Computed values

Q: What does DFT-PBEsol give for Cs2N2F (C2/m)?
A: The optical reflectance for 589 nm light is 5.738 %, the n(589 nm) is 1.626, the optical extinction coefficient at a wavelength of 589 nm is 0.067, the n(193 nm) is 1.818 and the optical extinction coefficient at a wavelength of 193 nm is 0.026.

Task: estimate the DFT (r2SCAN) result for Ru3CoNiAl5 (No. 99) (at 8 GPa).
Answer: lattice parameter a 2.917 Å, lattice parameter c 14.32 Å, mass density 7.575 g cm⁻³, mean nearest-neighbor separation 2.499 Å, shortest center-to-vertex distance in the Ru coordination polyhedron 2.496 Å and distance from ruthenium to the furthest atom in its first coordination sphere 3.008 Å

Task: estimate the DFT-PBEsol result for Zn2Cd3S3Se2 (No. 160).
Answer: directional harmonic mean hole mass ⟨1/mh*⟩⁻¹ 0.253 m_e

Q: What does r²SCAN0 give for ScSb3Se4TeS (No. 6)?
A: The calculated band gap is 1.41 eV.

Task: estimate the DFT (r2SCAN) result for GeSi5 (P-3m1) (+2% uniaxial strain along [0001], other dimensions held).
Answer: softest optical mode frequency at q = 0 (negative if unstable) 62.49 cm⁻¹

Q: What does hybrid DFT (HSE06) give for EuSi2 (I41/amd)?
A: The net magnetization is 2.32 μ_B/atom.

Q: What does vdW-DF give for Na2GeSSe2 (No. 36)?
A: The calculated lowest direct band-gap energy E_dir is 2.074 eV.

Experiment gives GaSb (F-43m) a formation enthalpy of -42 kJ/mol, or -0.22 eV/atom (298 K, thermochemical tables).
Task: estimate the DFT-PBEsol result for GaSb (P2/m).
Answer: enthalpy of formation 0.09 eV/atom